CuK5Sb2 (R-3m, no. 166), -1.2% equibiaxial strain in (0001) / PBEsol0 / calculated smallest direct gap: 2.390 eV
InSc4N5 (R-3m, no. 166), +3% equibiaxial strain in (0001) / WC / calculated smallest direct gap: 1.505 eV
Mo2S3Se, 2D sheet, -0.5% equibiaxial in-plane strain / MS2 / calculated smallest direct gap: 1.778 eV
W2SSe3 (C2/m, no. 12), +3% equibiaxial strain in (100) / HSE06@PBE / calculated smallest direct gap: 1.734 eV
BaPbS2 (R-3m), -3% uniaxial strain along [11-20] / GW (G0W0 from PBE) / calculated smallest direct gap: 2.501 eV
PbHfSrBaO6 (Pmm2, no. 25), constrained to the BaSrHfTiO6 lattice / HSE06 / calculated smallest direct gap: 4.370 eV
GeSi3O8 (P2/m, no. 10), +1% equibiaxial strain in (010) / HSE03 / calculated smallest direct gap: 5.499 eV
Fe2Zr2AsI (R3m, no. 160), at a pressure of 10 GPa / PBEsol / calculated smallest direct gap: 1.002 eV
cadmium orthotellurate (P21/c, no. 14), -1% equibiaxial strain in (001) / HSE06@PBE / calculated smallest direct gap: 2.249 eV
Cr3WO12 (Pm, no. 6), -1.5% equibiaxial strain in (001) / r2SCAN+rVV10 / calculated smallest direct gap: 1.516 eV
TlSbO3 (R-3, no. 148) / HSE06 / calculated smallest direct gap: 3.487 eV
hexagonal zinc selenide / GW (G0W0 from PBE) / calculated smallest direct gap: 2.142 eV; vs measured: band gap = 2.83 eV (wurtzite)
ZnSn7O8 (Cm, no. 8), ε_[100] = -2%, uniaxial / rev-vdW-DF2 / calculated smallest direct gap: 0.556 eV
rock-salt PbTe (Fm-3m), -1% uniaxial strain along [001] / GLLB-SC / calculated smallest direct gap: 1.528 eV; vs measured: unstrained PbTe (rocksalt, Fm-3m): smallest direct gap = 0.32 eV (300 K)
Sb2Se2Te (R-3m, no. 166) / GW (G0W0 from PBE) / calculated smallest direct gap: 0.309 eV
BaSb2Te4, sheet / PBE0@PBE / calculated smallest direct gap: 2.289 eV
aluminium phosphate (I-4, no. 82) / PBE / calculated smallest direct gap: 5.644 eV
HgCaC2O6 (R-3, no. 148) / AM05+U / calculated smallest direct gap: 2.885 eV
Cd4SeS3 (P4/mmm, no. 123) / r²SCAN / calculated smallest direct gap: 1.291 eV
PbBa2GeF12 (C2/m, no. 12) / optB86b-vdW / calculated smallest direct gap: 3.399 eV
rhombohedral potassium niobate (R3m, no. 160) / GW (G0W0 from PBE) / calculated smallest direct gap: 4.817 eV
CdZnSSe (Pmm2) / r²SCAN / calculated smallest direct gap: 1.462 eV; vs measured: Cd0.5Zn0.5S0.5Se0.5 (wurtzite, P63mc): band gap = 2.43 eV (film, 300 K, optical transmission)
Zn5Mg3S7Se (P3m1, no. 156) / PBEsol / calculated smallest direct gap: 1.683 eV
H2SeO4 (P212121, no. 19) / r2SCAN+rVV10 / calculated smallest direct gap: 4.259 eV